First-principles data

rock-salt magnesium telluride by r2SCAN → volume 26.3 Å³ per atom; vs experimental value: MgTe (P63mc): volume 32.42 Å³/atom (diffraction)
Be12Co [I4/mmm], -1.5% biaxial strain in the (001) plane by PET-OMat-S (machine-learned potential) → volume 7.8 Å³ per atom
ZrO2 [Pca21], +3% uniaxial strain along [010] by PBE → volume 11.8 Å³ per atom; vs experimental value: unstrained ZrO2 (Pca21): volume 11.28 Å³/atom (diffraction)
monoclinic ordered Sc₀.₅Ga₀.₁₂₅Al₀.₃₇₅N [Pm], uniaxial strain ε = -2% along [100] by PBEsol → volume 9.9 Å³ per atom
trigonal SnPt₂S₃Se₃ [P3m1] by rev-vdW-DF2 → volume 21.1 Å³ per atom
rhombohedral In₆GaSb₇ [R3m], (0001) in-plane biaxial strain of -1.6% by PET-OMAD-S (machine-learned potential) → volume 33.0 Å³ per atom
monoclinic WTiO₄ [P2₁/c] by PET-OMat-S (machine-learned potential) → volume 11.6 Å³ per atom
monoclinic barium hexafluorosilicate [P2/m] by r2SCAN → volume 13.7 Å³ per atom; vs experimental value: BaSiF6 (R-3m): volume 13.08 Å³/atom (diffraction)
2H-WSSe, (0001) in-plane biaxial strain of +1% by optB88-vdW → volume 20.0 Å³ per atom
hexagonal TaZn₂ [P6₃/mmc] by PBE → volume 15.0 Å³ per atom
MgO [Fm-3m], at 4.5 GPa by r2SCAN → volume 9.0 Å³ per atom; vs experimental value: MgO (Fm-3m) at ambient pressure: volume 9.34 Å³/atom (296 K, diffraction)
La4P2O3 [P-6m2] by MACE-MPA-0 (machine-learned potential) → volume 21.8 Å³ per atom
Ta2CSi [R-3m] by PBE → volume 14.2 Å³ per atom
tetragonal titanium disulfide [P4₂/nmc], P = 4 GPa by GFN1-xTB (tight binding) (remark: doubtful) → volume 16.4 Å³ per atom; vs experimental value: TiS2 (C2/m) at ambient pressure: volume 39.12 Å³/atom (diffraction)
aluminum arsenide, uniaxial strain ε = +1.5% along [001] by PBE → volume 23.7 Å³ per atom; vs experimental value: unstrained AlAs (F-43m): volume 22.67 Å³/atom (diffraction)
rhombohedral antimony telluride [R3̄m], (0001) in-plane biaxial strain of +3% by r2SCAN+rVV10 → volume 33.7 Å³ per atom; vs experimental value: unstrained Sb2Te3 (R-3m): volume 31.97 Å³/atom (302 K, diffraction)
tetragonal yttrium niobate [I4̄m2], P = 8 GPa by PET-MAD-S 1.6+D3(BJ) (machine-learned potential) → volume 14.0 Å³ per atom; vs experimental value: YNbO4 (C2/c) at ambient pressure: volume 12.22 Å³/atom (diffraction)
orthorhombic CsGaOSe [Pmm2] by PBE → volume 26.7 Å³ per atom
hexagonal LaRu₃Si₂ [P6/mmm] by SevenNet-l3i5 (machine-learned potential) → volume 16.9 Å³ per atom; vs experimental value: LaRu3Si2 (P63/m): volume 16.55 Å³/atom (diffraction)
orthorhombic KScTi₂O₆ [Amm2] by PBEsol → volume 11.7 Å³ per atom
Na2SeO4 [Fddd] by PBE+D3(BJ) → volume 14.2 Å³ per atom; vs experimental value: volume 13.94 Å³/atom (diffraction)
NaLiSc2Te4 [P4/mmm] by PBEsol → volume 25.5 Å³ per atom
tetragonal Bi₂Sr₂MgCu₂O₈ [I4/mmm] by PBE+D3(BJ) → volume 13.8 Å³ per atom
rhombohedral Au₂In₃Sb [R3m], (0001) in-plane biaxial strain of -2.25% by PBEsol → volume 23.6 Å³ per atom
orthorhombic KCaBr₂I [Pmma] by PBE → volume 40.7 Å³ per atom
CaBe2Ge2-type ThNi₂P₂ by SevenNet-l3i5 (machine-learned potential) → volume 15.2 Å³ per atom
CoCu3 [R-3m] by PBEsol → volume 11.1 Å³ per atom
trigonal ordered WS₁.₅Te₀.₅ [P3m1] by PBE+D3(BJ) → volume 18.9 Å³ per atom
trigonal ordered ZnS₀.₅Se₀.₅ [P3m1], (0001) in-plane biaxial strain of +1% by PBEsol → volume 21.1 Å³ per atom
orthorhombic LiCr₃O₈ [Pnnm], uniaxial strain ε = -1% along [001] by r2SCAN (remark: not the ground state) → volume 11.6 Å³ per atom
Lu4CoSn8 [Pmm2], +0.5% biaxial strain in the (001) plane by r2SCAN → volume 24.0 Å³ per atom
hexagonal W₅MoN₆ [P6̄m2] by PBE → volume 10.4 Å³ per atom